Computed values

At the r2SCAN level, rhombohedral KMnRhS₃ [R3m] shows a volume of 20 Å³/atom.
According to HSE06, hexagonal Rb₂KP [P6₃/mmc] has a volume of 39 Å³/atom.
At the r²SCAN+rVV10 level, hexagonal K₂SrPb [P6₃/mmc] shows a volume of 44 Å³/atom.
At the r²SCAN+rVV10 level, Rb2Pt3Se4 [Fmmm] shows a volume of 27 Å³/atom.
At the r²SCAN+rVV10 level, rhombohedral TaTe₂ [R3m] shows a volume of 28 Å³/atom. In experiments on TaTe2 (C2/m), the volume is 26.32 Å³/atom (diffraction).
At the r²SCAN+rVV10 level, Rb2CrBr4 [P21/c] shows a volume of 34 Å³/atom.
According to PBE+U, monoclinic AgCoF₅ [C2/c] has a volume of 15 Å³/atom. As measured, it has a volume of 13.41 Å³/atom (293 K, diffraction).
At the r²SCAN+rVV10 level, monoclinic BaSrHf₂Te₆ [P2₁/m] shows a volume of 32 Å³/atom.
According to r2SCAN, tetragonal Nd₂CrO₄ [I4/mmm] has a volume of 14 Å³/atom.
At the HSE06 level, tetragonal MgZnO₂ [I4̄2d] shows a volume of 12 Å³/atom.
According to r²SCAN+U, tetragonal LiNi₄O₄F [P4/nmm] has a volume of 9 Å³/atom.
According to r2SCAN, HfMn4P2 [P42/mnm] has a volume of 13 Å³/atom.